PET-OMat-S (machine-learned potential) gives In₂S₂Se [I4₁md] a volume per atom of 32 Å³/atom.
MACE-MPA-0 (machine-learned potential) predicts that SrO [P6₃/mmc] has a volume per atom of 17 Å³/atom. As measured, SrO (Fm-3m) has a volume of 17.18 Å³/atom (diffraction).
rSCAN gives NiAs-type TiS a volume per atom of 15 Å³/atom. In the lab, TiS (P63/mmc) shows a volume of 15.18 Å³/atom (diffraction).
HSEsol gives B2 VRu [Pm3̄m] a volume per atom of 13 Å³/atom. In experiments on VRu (Pm-3m), the volume is 13.50 Å³/atom (diffraction).
EAM (force field) predicts that CoNiCu₄ [P4/mmm] has a volume per atom of 12 Å³/atom.
HSE06 gives Co₂Pd₃Pt₃ [Fmmm] a volume per atom of 15 Å³/atom.
r²SCAN+rVV10 predicts that MgMoSe4 [C2/c] (+3% biaxial strain in the (010) plane) has a volume per atom of 25 Å³/atom.
PET-OMat-S (machine-learned potential) predicts that CaReF₆ [R3̄] (-1% isotropic strain within the (112̄0) plane) has a volume per atom of 18 Å³/atom.
M06-SX gives Cs₂SrMnI₂Br₄ [I4/mmm] a volume per atom of 39 Å³/atom.
PBEsol predicts that La₂Mn₂O₃Te₂ [I4/mmm] has a volume per atom of 19 Å³/atom.
PBEsol predicts that Ba2PbSiSe6 [C2] has a volume per atom of 30 Å³/atom.
HSE12s gives PtZn3 [P63/mmc] a volume per atom of 14 Å³/atom.
HSE06 predicts that Ga4NP2As [I-42m] has a volume per atom of 18 Å³/atom.
PBEsol predicts that CsLuSe₂ [P3̄m1] has a volume per atom of 30 Å³/atom.
r2SCAN gives Pt₄Hg [R3̄m] a volume per atom of 16 Å³/atom.
PBEsol gives Cd₃HgSb₄AsP₃ [Cm] a volume per atom of 23 Å³/atom.